DFT results

We ran PBEsol on O3-NaTiO2 (No. 166) and found that its volume is 10.4 Å³/atom.

We ran PBEsol on NiTe (P63/mmc) (on the lattice of PdTe) and found that its density of states within about 0.2 eV of the Fermi level is 0.749 states/eV per atom, its mean Fermi velocity is 4.224 10⁵ m/s, its shear modulus (Hill average) is 13.35 GPa, its Young's modulus (Hill average) is 36.42 GPa, its elastic constant C11 is 75.16 GPa and its elastic constant C12 is 47.32 GPa.

We ran GLLB-SC on wurtzite BeO and found that its hole mass (harmonic mean over directions) is 1.169 m_e.

When hcp Y (+0.5% biaxial strain in the (0001) plane) is calculated with MEAM (force field), the volume is 33.4 Å³/atom. Measurements on unstrained Y (P63/mmc) find a volume of 33.01 Å³/atom (diffraction).

We ran r2SCAN on Al3NP2 (No. 156) and found that its volume is 16.8 Å³/atom.

We ran PBEsol on LiYS2 (No. 166) and found that its computed smallest direct gap is 2.803 eV.

We ran PBEsol on Fe3Ag (Pm-3m) and found that its bulk modulus is 179 GPa.

We ran HSE06 on B3N2As (No. 119) (-0.8% biaxial strain in the (001) plane) and found that its computed band gap is 1.44 eV.